Compound; Space group; experiment; Theory; Result
Cr3B4; Immm; a = 2.949, b = 2.992 Å (powder, X-ray diffraction, on the paper's own axes); DFT-PBEsol; "lattice parameter a 2.921 Å; cell parameter along the b axis 2.883 Å; length of lattice vector c 12.928 Å"
half-Heusler yttrium platinum antimonide; -; a = 6.516 Å (diffraction); PBE0; lattice parameter a 6.563 Å
LiIn; Fd-3m, no. 227; a = 6.79 Å (NaTl type, 300 K, neutron diffraction); rev-vdW-DF2; lattice parameter a 6.847 Å
Ti2AlN MAX phase; -; a = 2.991, c = 13.619 Å (H phase); OFR2; "lattice parameter a 2.966 Å; length of lattice vector c 13.563 Å"
Y-123 (yttrium barium cuprate); -; a = 3.813, b = 3.88, c = 11.633 Å (diffraction, on the paper's own axes); vdW-DF3-opt2; "lattice parameter a 3.806 Å; cell parameter along the b axis 3.895 Å; length of lattice vector c 11.593 Å"
LiFePO4 (lithium iron(II) phosphate); Pnma, no. 62; a = 10.336, b = 6.006, c = 4.693 Å (293 K, diffraction, on the paper's own axes); DFT-PBE; "lattice parameter a 10.406 Å; cell parameter along the b axis 6.043 Å; length of lattice vector c 4.731 Å"
LBO (LBO); Pna21, no. 33; a = 8.439, b = 7.372, c = 5.195 Å (123 K, diffraction, on the paper's own axes); DFT-PBEsol; "lattice parameter a 8.386 Å; cell parameter along the b axis 7.353 Å; length of lattice vector c 5.221 Å"
NdGaO3; Pnma; a = 5.498 Å (295 K, X-ray Bond method, on the paper's own axes); B3LYP; "lattice parameter a 5.608 Å; cell parameter along the b axis 7.786 Å; length of lattice vector c 5.466 Å"
D024 TiPd3; -; a = 5.49, c = 8.98 Å (DO24); DFT-HSE06; "lattice parameter a 5.498 Å; length of lattice vector c 8.974 Å"
trirutile-type nickel tantalate; -; a = 4.71, c = 9.12 Å (tetragonal, FeTa2O6 type); PBE+D3; "lattice parameter a 4.753 Å; length of lattice vector c 9.079 Å"
beta-RuP4; P-1; a = 4.713 Å (diffraction, on the paper's own axes); HSEsol; "lattice parameter a 4.676 Å; cell parameter along the b axis 7.099 Å; length of lattice vector c 7.465 Å; lattice angle α 111.20 deg; unit cell parameter beta 90.37 deg; γ 100.39 deg"
NaCl-type cerium(III) nitride; -; a = 5.011 Å (NaCl type); BEEF-vdW; lattice parameter a 5.116 Å
ThOSe (thorium oxide selenide); P4/nmm, no. 129; a = 4.018, c = 7.02 Å (single crystal, 100 K, single-crystal X-ray diffraction); DFT-PBE; "lattice parameter a 4.041 Å; length of lattice vector c 7.111 Å"
alpha-tin(II) oxide; P4/nmm, no. 129; a = 3.804, c = 4.826 Å (tetragonal PbO (B10) type); MS2; "lattice parameter a 3.832 Å; length of lattice vector c 4.839 Å"
CaF2 (calcium difluoride); Fm-3m, no. 225; a = 5.46 Å (host lattice for dilute Eu2+ doping); MS2; lattice parameter a 5.448 Å
Nb3Se5Cl7; P21/m, no. 11; -; r2SCAN0; "lattice parameter a 8.163 Å; cell parameter along the b axis 12.647 Å; length of lattice vector c 8.283 Å; unit cell parameter beta 108.45 deg"
B20 PtAl; P213; a = 4.864 Å (FeSi type (B20)); SCAN; lattice parameter a 4.841 Å
Pb3O4 (trilead tetraoxide); P42/mbc, no. 135; a = 8.8, c = 6.56 Å (minium); B3LYP; "lattice parameter a 9.101 Å; length of lattice vector c 6.724 Å"
hexagonal perovskite Ba5Ta4O15; -; a = 5.789, c = 11.82 Å (298 K, powder X-ray diffraction); HSE06+D3; "lattice parameter a 5.740 Å; length of lattice vector c 11.707 Å"
rock-salt ScN; Fm-3m; a = 4.505 Å (NaCl type); r2SCAN+D3; lattice parameter a 4.480 Å
L12 TaRh3; -; a = 3.86 Å; DFT-PBEsol; lattice parameter a 3.846 Å
A15 Cr3Ga; -; a = 4.652 Å (diffraction); DFT (LDA); lattice parameter a 4.491 Å
Heusler Mn2VGa; -; a = 5.905 Å (polycrystal, X-ray diffraction); r2SCANh; lattice parameter a 6.163 Å
KAsSe2; Cc; -; DFT-PBEsol; "lattice parameter a 7.741 Å; cell parameter along the b axis 10.571 Å; length of lattice vector c 12.571 Å; unit cell parameter beta 107.68 deg"